At the PET-OMAD-S (machine-learned potential) level, ordered InAs0.75Sb0.25 (space group P3m1) shows a mean atomic volume of 29.8 Å^3/atom.
At the PET-OMAD-S (machine-learned potential) level, AuAgLi2 (space group Fm-3m) shows a mean atomic volume of 14.6 Å^3/atom.
According to PET-OMat-S+D3(BJ) (machine-learned potential), Cu2O (space group Pn-3m) (at 16 GPa) has a mean atomic volume of 11.4 Å^3/atom. When Cu2O (Pn-3m) at ambient pressure is measured, the volume is 12.97 Å³/atom (diffraction).
According to PBEsol, GaBPSb (space group P3m1) (+1.5% biaxial strain in the (0001) plane) has a mean atomic volume of 19.4 Å^3/atom.